Simulation summary

Crystal  Symmetry  System  Method  Remark  ω_max(Γ) [cm^-1]  experiment
Na2Ga2SeTe3  #5  -  r²SCAN  without LO-TO splitting  233  -
RhRu  #221  fixed RhAl cell  HSE12  without LO-TO splitting  180  -
manganese hexafluorozirconate  #225  fixed MnTiF6 cell  AM05  without LO-TO splitting  729  -
Sn2SiGe5  #8  (001)-plane biaxial strain: +2%  PET-MAD-S 1.6 (machine-learned potential)  without LO-TO splitting  362  -
GaAl4P5  #119  -  GFN1-xTB (tight binding)  without LO-TO splitting  419  -
La2YO3  P-3m1  -1.2% biaxial strain in the (0001) plane  MACE-MPA-0 (machine-learned potential)  without LO-TO splitting  347  -
Cd2Be2SSe3  Amm2  -  r²SCAN  without LO-TO splitting  500  -
Nb6WZn  #139  -  GGA-PBEsol  without LO-TO splitting  229  -
Y2NiAg  Amm2  +4.5% shear strain between [001] and [100]  MACE-MPA-0 (machine-learned potential)  without LO-TO splitting  167  -
Zr2ZnGe  #123  -  GGA-PBEsol  without LO-TO splitting  227  -
La2Y2PSbBi2  #10  (100)-plane biaxial strain: +1.2%  r²SCAN  without LO-TO splitting  213  -
calcium metavanadate  #12  under uniaxial strain of +1% in the [001] direction  r²SCAN  without LO-TO splitting  1001  unstrained CaV2O6 (C2/m): highest zone-centre phonon 958 cm⁻¹ (powder, Raman spectroscopy)
Be3Hg2Se3Te2  #8  -  PET-OMat-S (machine-learned potential)  without LO-TO splitting  497  -
molybdenum triboride  #12  -  PET-OMat-S (machine-learned potential)  without LO-TO splitting  819  -
LiTaIrAl  #216  under 12 GPa pressure  r²SCAN  without LO-TO splitting  489  -
CaGeIn4O8  #160  -  GGA-PBEsol  without LO-TO splitting  640  -
cadmium diphosphide  #98  -  GGA-PBEsol  without LO-TO splitting  446  CdP2 (P43212): highest zone-centre phonon 465.7 cm⁻¹ (single crystal, infrared reflectance)
Mg2Hf2GeO8  #5  -  r²SCAN  without LO-TO splitting  697  -
Ir3Li  P4/mmm  -  vdW-DF-cx  without LO-TO splitting  474  -
Si2CGe  #42  under uniaxial strain of -1.6% in the [001] direction  r²SCAN  without LO-TO splitting  698  -
Cu7Si  #225  -  MACE-MPA-0 (machine-learned potential)  without LO-TO splitting  266  -
elpasolite cesium sodium iron chloride  -  -  MACE-MPA-0 (machine-learned potential)  without LO-TO splitting  254  highest zone-centre phonon 299.7 cm⁻¹ (single crystal, 110 K, polarised Raman scattering)
TiPtPd2  #123  -  PET-OMAD-S (machine-learned potential)  without LO-TO splitting  208  -
Mg3TiPd4  #123  -  GGA-PBEsol  without LO-TO splitting  296  -